First-principles data

[bond-order (force field)] CdZnTe₂ in #160, -1.2% equibiaxial strain in (0001): atomic volume = 30.2 A^3/atom
[PET-OMat-S (machine-learned potential)] HfNbCSi in #160: bulk modulus K = 167 GPa
[MACE-MPA-0 (machine-learned potential)] Ba₂PbHfO₆ in #123 (remark: without LO-TO splitting): maximum zone-center phonon frequency (no LO-TO splitting) = 645 cm-1
[PBEsol] dicalcium ruthenate in #64, -1.5% uniaxial deformation along [010]: atomic volume = 12.1 A^3/atom [observed: unstrained Ca2RuO4 (Pbca): volume = 12.69 Å³/atom (diffraction)]
[r2SCAN+rVV10] GeSn₂SSe₂ in #156: enthalpy of formation = -0.36 eV/atom
[PBEsol] WTeMo2O12 in Cm, -1% biaxial strain in the (001) plane: longest W bond length in the first coordination shell = 2.118 Å, strain along the (001) plane normal = 0.600 %
[PBEsol] CsTlAs₂F₁₂ in #2: lowest ω_opt(Γ) (< 0 if imaginary) = 28.49 cm-1
[SCAN] WC-type molybdenum monophosphide: density of states within about 0.2 eV of the Fermi energy = 0.359 states/eV per atom, Fermi-surface average of v_F = 6.590 10⁵ m/s
[SevenNet-0 (machine-learned potential)] MgMn₅S₃Se₃ in #156: atomic volume = 24.5 A^3/atom
[PBE] β-Mn2V2O7 in C2/m (remark: doubtful: the gap is so narrow that the bands may be crossed or inverted): theoretical bandgap energy = 0.07 eV [observed: band gap = 1.75 eV (beta, monoclinic thortveitite-like, powder, UV-vis diffuse reflectance)]
[PBEsol] disilicon dinitride oxide in #36, +1.2% equibiaxial strain in (010): theoretical bandgap energy = 4.73 eV
[PBEsol] Pb4SnSe5 in R-3m, -1% biaxial strain in the (0001) plane: a = 4.250 Å, cell length c = 53.18 Å, crystal density = 8.040 g/cm³, mean NN distance = 3.019 Å, shortest Se–neighbor distance in the first coordination shell = 2.977 Å, longest Se bond length in the first coordination shell = 3.045 Å